r2SCAN+rVV10 gives the lanthanum zinc sulfide La2ZnS4 in No. 11 a cell volume per atom of 23.4 Å3/atom. DFT (r2SCAN) gives the magnesium ruthenium oxide Mg3RuO5 in No. 8 a cell volume per atom of 10.5 Å3/atom. DFT (r2SCAN) gives the niobium platinum silicide NbPt3Si in No. 12 a cell volume per atom of 15.4 Å3/atom. DFT (r2SCAN) gives Pd3Ge2 in Cmcm a cell volume per atom of 15.8 Å3/atom. r2SCAN+rVV10 gives the potassium indium aluminum selenide KIn3Al4Se8 in No. 1 a cell volume per atom of 26.6 Å3/atom. DFT (r2SCAN) gives Ca3ZrO5 in P21/c a cell volume per atom of 13.5 Å3/atom. r2SCAN+rVV10 gives NiFeAl2S5 in P2221 a cell volume per atom of 16.7 Å3/atom. r2SCAN+U gives KCuCl3 (potassium copper trichloride) in No. 72 a cell volume per atom of 23.8 Å3/atom. Experiment gives KCuCl3 (P21/c) a volume of 24.06 Å³/atom (diffraction).